Calculated properties

1. Sc8As3PSe4 (R-3m, rhombohedral), chlorine at the selenium position (site 1 of 2), 1-in-8 replacement: r2SCAN+SOC ΔE_sub 0.6 eV
2. Ir6CoNi (C2/m), neutral Ir vacancy (next to 1 Co, 8 Ir and 3 Ni), 32-atom cell: DFT-r2SCAN N(E) within ~0.4 eV of E_F 0.988 states/eV per atom, degree of spin polarisation around E_F -12.92 %, net magnetic moment of the simulation cell (spin only) 14.45 Bohr magnetons, maximum atom-resolved spin moment 2.057 Bohr magnetons
3. chalcopyrite CuTlS2, neutral antisite thallium on the sulfur sublattice, 32-atom host supercell, chemical potentials taken from the elemental phases: r2SCAN+D3(BJ) E_f 1.1 eV
4. Mn4Co3 (R-3, rhombohedral), cadmium at the manganese position (next to 6 Co and 2 Mn), 1-in-16 replacement: r2SCAN+rVV10 N(E) within ~0.4 eV of E_F 0.876 states/eV per atom, degree of spin polarisation around E_F 26.82 %, net magnetic moment of the simulation cell (spin only) 63.8 Bohr magnetons, maximum atom-resolved spin moment 3.681 Bohr magnetons
5. Ba2Sr2PbTe5 (Amm2, orthorhombic): DFT-HSE06 theoretical density 5.437 g/cm³, average nearest-neighbor distance ⟨d_NN⟩ 3.354 Å, lattice parameter along the a axis 6.816 Å, b-axis lattice constant 6.816 Å, lattice constant c 34.06 Å, avg. distance from Sr to its 6 NNs 3.401 Å
6. Cu4Ni (I4/m, tetragonal): DFT-PBEsol N(E) within ~0.4 eV of E_F 0.506 states/eV per atom, shear modulus (VRH average) 67.36 GPa, isotropic Young's modulus in the Voigt–Reuss–Hill (VRH) scheme 179.8 GPa, C11 253.4 GPa, C12 133.5 GPa, C13 157.0 GPa
7. thallium manganese trichloride(0 1 0) slab (Pnma, orthorhombic), 5.6-Å-thick slab: DFT-r2SCAN specific surface energy 0.3 J m⁻²
8. Nb6WRh (I4/mmm), neutral W vacancy, 32-atom cell, from the pure elements: PET-OMat-S (machine-learned potential) E_f 2.0 eV
9. ScRhSi3 (Cmmm), (100) surface, 3.9 Å film: DFT-PBEsol specific surface energy 1.6 J m⁻²
10. V2CuNi5 (Cmmm, orthorhombic): DFT-r2SCAN E_form -0.2 eV atom⁻¹
11. Sn3Pt2S10 (C2/m, monoclinic), 2D form, 2L: HSE06+D3(BJ) electron affinity χ 4.5 eV
12. Rb3TaS2Se2 (Fmm2, orthorhombic), neutral vacant selenium site, 32-atom host supercell, chemical potentials taken from the elemental phases: DFT-r2SCAN E_f 4.2 eV
13. ordered Ga0.25Al0.75N (R3m, rhombohedral): r2SCANh calculated largest eigenvalue gap in the neighborhood of the Fermi level 4.173 eV, calculated HOMO-LUMO gap 4.173 eV; vs lab value: Ga0.25Al0.75N (alloy, wurtzite, P63mc): band gap = 5.25 eV (film, 300 K, deep-UV photoluminescence)
14. Ag6ZnGa (P4/mmm, tetragonal), neutral interstitial hydrogen, 32-atom host supercell, chemical potentials taken from the elemental phases: DFT-PBEsol E_f 0.7 eV
15. ZrIr6Al5(0 1 0) slab (Cmmm, orthorhombic), 6.3-Å-thick slab: DFT-r2SCAN specific surface energy 2.4 J m⁻²
16. ZrPt7Si2 (I4/mmm), (100) surface, 4.0 Å film: optB88-vdW (remark: doubtful: it includes the strain energy of another functional's geometry) specific surface energy 2.1 J m⁻²